First-principles data

| compound | symmetry | functional | V/N [A^3/atom] | measured |
|---|---|---|---|---|
| Cu2Ag7 | C2/m | r²SCAN | 16.0 | - |
| F$_4$FeMg | P-1 | r2SCAN+U | 11.6 | - |
| Be2GeO4 | R-3 | r²SCAN | 9.4 | - |
| IrPtRhY$_3$Zn$_3$ | P-6 | r²SCAN | 19.1 | - |
| CuIrO$_6$Te | C2/c | r2SCAN+U | 11.3 | - |
| CaSc$_2$Se$_4$ | Cmcm | r²SCAN | 23.8 | - |
| Al$_{12}$Mg$_{16}$Sc | I-43m | r²SCAN | 19.6 | - |
| Pd14AuSb | Amm2 | r²SCAN | 15.4 | - |
| Ge$_2$O$_8$PaTm | I-4m2 | r²SCAN | 12.9 | - |
| Ca$_2$K$_2$O$_6$W | C2/m | r²SCAN | 15.9 | - |
| Hf$_2$Mn$_3$Ta | P6$_3$/mmc | r²SCAN | 16.7 | - |
| Ba$_2$Ge$_3$Pd$_5$ | Ibam | r²SCAN | 21.1 | - |
| CeP$_4$Pu$_3$ | Cmmm | r²SCAN | 23.9 | - |
| BaGe$_2$InPd | I4mm | r²SCAN | 23.7 | - |
| ScZr2Ru | Imm2 | r²SCAN | 20.2 | - |
| InTe$_2$Y | Amm2 | r2SCAN+rVV10 | 28.5 | - |
| Ge$_2$SiTe$_3$Y$_6$ | C2/m | r2SCAN+rVV10 | 27.4 | - |
| As$_2$HfSe$_2$Zr | Imm2 | r²SCAN | 20.4 | - |
| HfRhSr | P4/nmm | r²SCAN | 27.5 | - |
| Fe$_{25}$Si$_9$ | P-3 | r²SCAN | 11.5 | - |
| CoIrTiZr | F-43m | r²SCAN | 15.8 | - |
| CaO$_{10}$Si$_4$V | P4/ncc | r2SCAN+U | 13.1 | - |
| Fe$_2$O$_{18}$Se$_6$Zn$_3$ | P2$_1$/c | r2SCAN+U | 13.8 | volume = 13.73 Å³/atom (293 K, diffraction) |
| KBaSbO4 | I4mm | r²SCAN | 15.6 | - |